According to DFT (PBE), TiSi (Cmmm) (at 5 GPa) has a volume of 14.1 Å³/atom.
According to DFT (PBEsol), MnZnS2 (Cm) (-1.5% biaxial strain in the (010) plane) has a volume of 19.2 Å³/atom.
At the MACE-MPA-0 (machine-learned potential) level, MgSn2CdO4 (Pm) shows a volume of 17.0 Å³/atom.
According to r2SCAN meta-GGA, In2GaP2As (P3m1) has a volume of 24.8 Å³/atom.
According to GFN1-xTB (tight binding), In2GaP3 (P3m1) has a volume of 24.9 Å³/atom.
At the DFT-LDA level, HfNiGe2Si2 (F222) shows a volume of 14.9 Å³/atom.
At the SevenNet-l3i5 (machine-learned potential) level, AuInSeTe (P3m1) (at 2 GPa) shows a volume of 30.5 Å³/atom.
According to PBE+D3(BJ), TaVO5 (P21/m) (+2.4% biaxial strain in the (001) plane) has a volume of 12.5 Å³/atom. In experiments on unstrained TaVO5 (Pnma), the volume is 16.19 Å³/atom (diffraction).
According to MACE-MPA-0 (machine-learned potential), ZrGe3O8 (P2/c) (P2/c order with 50% unlike pairs) has a volume of 11.9 Å³/atom.
According to MACE-MPA-0 (machine-learned potential), AlBiFe2O6 (R3) has a volume of 11.5 Å³/atom.
According to DFT (PBE), Hf2ZrSiO8 (Cm) has a volume of 13.0 Å³/atom.
At the RPBE level, ZnGeN2 (P3m1) shows a volume of 12.2 Å³/atom. In the lab, ZnGeN2 (Pna21) shows a volume of 11.40 Å³/atom (diffraction).